Sc2SiGeSe6 (R3), -4.5% biaxial strain in the (0001) plane by rVV10 (remark: without LO-TO splitting) -> ω_max(Γ) 438 cm^-1
Rh2In2Sn (P-3m1), -1.5% biaxial strain in the (0001) plane by r2SCAN (remark: without LO-TO splitting) -> ω_max(Γ) 210 cm^-1
BaInSnH (P3m1) by PBEsol (remark: without LO-TO splitting) -> ω_max(Γ) 1023 cm^-1
1T-hafnium diselenide, external pressure of 1 GPa by optB88-vdW (remark: without LO-TO splitting) -> ω_max(Γ) 224 cm^-1
ZrPt8 (I4/mmm), on the lattice of WPt8 by PBEsol (remark: without LO-TO splitting) -> ω_max(Γ) 226 cm^-1
barium nickelate (P63mc), -1.5% uniaxial deformation along [11-20] by PBEsol (remark: without LO-TO splitting) -> ω_max(Γ) 642 cm^-1
fluorite-type nickel disilicide by LDA (remark: without LO-TO splitting) -> ω_max(Γ) 342 cm^-1
ZrGeO4 (Pmn21) by rigid-ion Morse (force field) (remark: without LO-TO splitting) -> ω_max(Γ) 958 cm^-1; vs observed: ZrGeO4 (I41/a): highest zone-centre phonon 802 cm⁻¹ (powder, Raman spectroscopy)
In4GaP4Sb (Imm2), external pressure of 4.5 GPa by GFN1-xTB (tight binding) (remark: without LO-TO splitting) -> ω_max(Γ) 389 cm^-1
In2Al3As3P2 (Imm2) by r2SCAN (remark: without LO-TO splitting) -> ω_max(Γ) 419 cm^-1
Fe7Ga (I4/mmm), -1.5% equibiaxial strain in (110) by PBEsol (remark: without LO-TO splitting) -> ω_max(Γ) 310 cm^-1
Sc4SnC2Sb (P-6m2) by PBEsol (remark: without LO-TO splitting) -> ω_max(Γ) 553 cm^-1
Mg2Sc2Rh3 (R-3m) by PET-MAD-S 1.6 (machine-learned potential) (remark: without LO-TO splitting) -> ω_max(Γ) 302 cm^-1
SnGe6C (R3m) by PET-OMAD-S (machine-learned potential) (remark: without LO-TO splitting) -> ω_max(Γ) 601 cm^-1
In2AlP2As (I-4m2), +0.8% equibiaxial strain in (001) by PET-OMAD-S+D3(BJ) (machine-learned potential) (remark: without LO-TO splitting) -> ω_max(Γ) 408 cm^-1
AlSeCl7 (P1), external pressure of 8 GPa by rVV10 (remark: without LO-TO splitting) -> ω_max(Γ) 557 cm^-1
YMgZnAl (F-43m), external pressure of 1.5 GPa by r2SCAN (remark: without LO-TO splitting) -> ω_max(Γ) 272 cm^-1
Cs5H4F (R-3m) by r2SCAN (remark: without LO-TO splitting) -> ω_max(Γ) 721 cm^-1
yttrium oxyselenide (P-3m1), -1% uniaxial deformation along [11-20] by PBEsol (remark: without LO-TO splitting) -> ω_max(Γ) 455 cm^-1
Al3Ga2Sb2As3 (Cm) by HSE06 (remark: without LO-TO splitting) -> ω_max(Γ) 358 cm^-1
Sc4AsSe3 (Cmmm) by HSE06 (remark: without LO-TO splitting) -> ω_max(Γ) 273 cm^-1
HgBiP (R3m) by r2SCAN (remark: doubtful: it relaxed to a cell whose proportions differ from the given one's by over 8%; without LO-TO splitting) -> ω_max(Γ) 297 cm^-1
Zr8Co2NiPd (P422) by PET-OMat-S (machine-learned potential) (remark: without LO-TO splitting) -> ω_max(Γ) 206 cm^-1
Cd2SnPbGe2P2As2 (P1) by PBEsol (remark: without LO-TO splitting) -> ω_max(Γ) 317 cm^-1
BaPd2Sn (R-3m), on the lattice of BaRh2Sn by MACE-MPA-0 (machine-learned potential) (remark: without LO-TO splitting) -> ω_max(Γ) 173 cm^-1
ZrTiS6 (Pm), applied [010]–[001] shear of +3.6% by r2SCAN+D3(BJ) (remark: without LO-TO splitting) -> ω_max(Γ) 576 cm^-1
Na2SrPbI6 (R3) by r2SCAN (remark: without LO-TO splitting) -> ω_max(Γ) 140 cm^-1
NiPtAl2 (P4/mmm), keeping the RuPtAl2 lattice by r2SCAN (remark: without LO-TO splitting) -> ω_max(Γ) 316 cm^-1
MgS (F-43m) by SOGGA11 (remark: without LO-TO splitting) -> ω_max(Γ) 313 cm^-1; vs observed: MgS (Fm-3m): highest zone-centre phonon 240 cm⁻¹ (infrared spectroscopy)
IrTeBr (P3m1), keeping the IrTeCl lattice by r2SCAN+D3(BJ) (remark: without LO-TO splitting) -> ω_max(Γ) 236 cm^-1
BaLaS2F (P4/nmm), -0.5% equibiaxial strain in (100) by PET-OMat-S (machine-learned potential) (remark: without LO-TO splitting) -> ω_max(Γ) 356 cm^-1
CaRe2O8 (P-3m1), on the lattice of CaMn2O8 by LDA (remark: without LO-TO splitting) -> ω_max(Γ) 1052 cm^-1